Simulation summary

PBE+D3(BJ) gives In$_{2}$Ga$_{2}$TeS$_{3}$ in R3m (remark: doubtful: the cell and its end members may not have kept one structure) an energy of mixing from InGaS2 and InGaTe2 in the R3m structure of 61.80 meV/atom.
GGA-PBE predicts that a neutral phosphorus monovacancy (V$_{\mathrm{P}}$) (site 3 of 3) in GaAl$_{3}$P$_{3}$As in Pmm2 (32-atom supercell) (remark: doubtful) has a net spin moment of the cell of 0.339 μB and a largest spin moment on one atom of 0.044 μB.
As measured, ZrCuSiAs (P4/nmm) has a = 3.674, c = 9.571 Å. GGA-PBE gives ZrCuSiAs in P4/nmm a lattice constant a of 3.675 Å and a lattice constant c of 9.680 Å.
PBE+D3(BJ) predicts that Te substituting for S in In3GaSe3S in P3m1 (1 in 4) has a lattice constant a of 3.946 Å, a lattice constant c of 16.76 Å, a mean distance from the doped site to its 3 nearest neighbours of 2.805 Å and a change in volume per atom of 2.473 %.
PET-OMat-S (machine-learned potential) gives neutral interstitial hydrogen (H$_{\mathrm{i}}$) in wurtzite aluminum nitride (N-rich case, periodic cell with 48 atoms) a formation energy of 2.79 eV.
GGA-PBEsol gives CaCd3Si in P4/nmm a density of states within about 0.4 eV of the Fermi level of 0.367 states/eV per atom.
mBJ gives Al substituting for Zn (next to 2 S and 2 Se) in HgZn3S2Se2 in Cm (16.7% Al) a calculated widest gap near the Fermi level of 1.845 eV and a calculated gap between filled and empty levels of 0.000 eV.
PW91 gives chromium-site vanadium (site 2 of 3) in Cr$_{5}$Te$_{8}$ in P$\bar{3}$m1 (20% V substitution) a density of states within about 0.4 eV of the Fermi level of 0.419 states/eV per atom, a spin polarisation near the Fermi level of 58.21 %, a net spin moment of the cell of 12.86 μB and a largest spin moment on one atom of 2.792 μB.
SevenNet-l3i5 (machine-learned potential) predicts that spinel MgAl$_{2}$Se$_{4}$ has a volume of 22.7 Å³ per atom.
revPBE gives the Ti$_{2}$PdZn(110) surface in P4/mmm (9.0 Å thick film) a density of states within about 0.2 eV of the Fermi level of 1.501 states/eV per atom.
GGA-PBEsol gives the (001) surface of LaMnSi2 in Cmcm (10.0 Å film) a density of states within about 0.2 eV of the Fermi level of 0.599 states/eV per atom, a spin polarisation near the Fermi level of -15.42 % and a largest spin moment on one atom of 2.593 μB.
DFT-LDA predicts that a neutral sulfur monovacancy (V$_{\mathrm{S}}$) (next to 1 Sn and 2 Zr) in ZrSnS$_{2}$Se$_{2}$ in Pm (24-atom supercell) (remark: doubtful) has a density of states within about 0.4 eV of the Fermi level of 0.177 states/eV per atom.
GGA-PBE predicts that the hcp ruthenium(10$\bar{1}$0) surface in P6$_{3}$/mmc (14.1 Å thick film) has a surface energy of 3.02 J/m².
PW91 gives sulfur-site chlorine (Cl$_{\mathrm{S}}$) in WMoSTe$_{3}$ in P3m1 (1 in every 4, with +2.4% equibiaxial strain parallel to (0001) in the ordered crystal's frame) a calculated gap between filled and empty levels of 0.000 eV.
rVV10 predicts that sulfur-site chlorine (Cl$_{\mathrm{S}}$) (site 2 of 2) in SnPt$_{3}$S$_{4}$Se$_{4}$ in P2/m (12.5% Cl substitution) has a lattice constant a of 6.549 Å, a lattice constant b of 3.736 Å, a lattice constant c of 10.80 Å, a mean distance from the doped site to its 3 nearest neighbours of 2.659 Å and a change in volume per atom of 1.366 %.
PBE0@PBE gives the (10-10) surface of Ga5AlN6 in P31m (9.6 Å film) an electron affinity of 3.29 eV.